DFT results

BLYP gives sulvanite (Cu₃VS₄) an enthalpy of formation of -0.67 eV per atom.
revPBE gives rock-salt europium monosulfide (remark: the same as without the splitting, since it is a metal in revPBE) a maximum phonon frequency at Γ with the non-analytical term correction of 180 cm^-1. In experiments on EuS (Fm-3m), the zone-centre LO phonon is 266.5 cm⁻¹ (cubic, IR measurement).
r²SCAN predicts that half-Heusler MnPtSn in F-43m, #216 has a net magnetization of 1.33 μB per atom. In the lab, it shows a saturation moment per atom of 1.14 μB (C1b).
GGA-PBEsol gives rock-salt magnesium monoxide (remark: without LO-TO splitting) an ω_max(Γ) of 387 cm^-1. In the lab, it shows a highest zone-centre phonon of 396.5 cm⁻¹ (rocksalt, single crystal, 295 K, infrared reflectance).